Computed values

DFT-LDA run on Ga3AlAs4 (space group Cm), ordering with Cm symmetry, 46% of pairs unlike finished: volume = 22.3 Å³/atom
PBE+D3(BJ) run on LiNaCl2 (space group R-3m) finished: volume = 19.0 Å³/atom
Stillinger-Weber (force field) run on zincblende ZnS, [110] axis strained uniaxially by -0.8% finished: volume = 19.7 Å³/atom; vs measured: unstrained ZnS (F-43m): volume = 20.51 Å³/atom (diffraction)
PET-MAD-S 1.6 (machine-learned potential) run on ScBAlN3 (space group P3m1) finished: volume = 8.4 Å³/atom
PET-OMat-S (machine-learned potential) run on GaIn2As3 (space group I-4m2), biaxial ε_∥ = -1.2%, (001) plane finished: volume = 27.3 Å³/atom
SevenNet-l3i5 (machine-learned potential) run on TaScO4 (space group Cmc21) finished: volume = 13.1 Å³/atom
SevenNet-0 (machine-learned potential) run on Zr3N2O3 (space group Cmcm), biaxial ε_∥ = +2.4%, (001) plane finished: volume = 15.2 Å³/atom
DFT-LDA run on TeSO6 (space group R-3), at a pressure of 4.5 GPa finished: volume = 8.9 Å³/atom